Calculations on LaTiBiO6 (P312, No. 149) with SevenNet-l3i5 (machine-learned potential) yield a Voigt–Reuss–Hill shear modulus of 42.60 GPa, a Young's modulus (Voigt–Reuss–Hill average) of 114.0 GPa, a C11 of 210.1 GPa, a C12 of 118.9 GPa, a C13 of 81.39 GPa and a C33 of 126.9 GPa.
Calculations on GaInZr2N4 (Cmmm) with PET-OMat-S (machine-learned potential) yield a Voigt–Reuss–Hill shear modulus of 68.95 GPa and a Young's modulus (Voigt–Reuss–Hill average) of 183.2 GPa.
With SevenNet-0 (machine-learned potential), we obtain for Ba2PbHfO6 (P4/mmm, No. 123) a min. optical phonon freq. at Γ (imag. as negative) of -48.19 1/cm.
With GLLB-SC, we obtain for Sn2HfS6 (P-3m1, No. 164) (remark: doubtful) a mh* (harmonic average over directions) of 0.945 mₑ.
Calculations on MnRuAs (P-62m, No. 189) with LDA yield a density of states within about 0.2 eV of the Fermi energy of 0.678 states/eV per atom, a spin polarization around the Fermi energy of -15.26 % and a maximum spin magnetic moment on a single atom of 3.280 μ_B.
With MS2, we obtain for Ga2AlAsSb2 (Imm2) (-2% biaxial strain in the (001) plane) a strain-induced change in total energy of 7.514 meV atom⁻¹ and an avg. in-plane stress (+ = tension) of -2.474 GPa.
With PET-MAD-S 1.6 (machine-learned potential), we obtain for Mg5In (P-62m, No. 189) (+1.6% biaxial strain parallel to (0001)) a strain-induced change in total energy of 2.321 meV atom⁻¹ and an avg. in-plane stress (+ = tension) of 1.054 GPa.
With PBE, we obtain for MnCoSb (F-43m, No. 216) a volume per atom of 16.3 Å³ per atom.
Calculations on antiperovskite Cr3GaN ([111] axis strained uniaxially by -1.5%) with TPSS yield a calculated band gap Eg of 0.00 eV.
Calculations on AgInAsCl (P3m1) (-1% biaxial strain in the (0001) plane) with PET-MAD-S 1.6 (machine-learned potential) yield a volume per atom of 27.7 Å³ per atom.
Calculations on HoCo2Sb2 (I4/mmm, No. 139) with PBE yield a formation enthalpy of -0.35 eV atom⁻¹.
Calculations on GaAl2BN4 (Pm) with PBE yield a calculated band gap Eg of 2.78 eV.
Measurements on WP (Pnma) find a Debye temperature of 472 K (single crystal, calorimetric, low-temperature specific heat). Calculations on WP (I41md) with PBEsol yield a θD^el of 430.8 K.
With MACE-MPA-0 (machine-learned potential), we obtain for Mg2GeSiO6 (R3, No. 146) a volume per atom of 9.6 Å³ per atom.
When NiMnSb (F-43m) is measured, the volume is 17.35 Å³/atom (diffraction). Calculations on half-Heusler NiMnSb with PBEsol yield a volume per atom of 16.4 Å³ per atom.
Calculations on an atomically thin sheet of MoSeTe with LDA yield an average in-plane Young's modulus of the sheet of 101.2 N/m.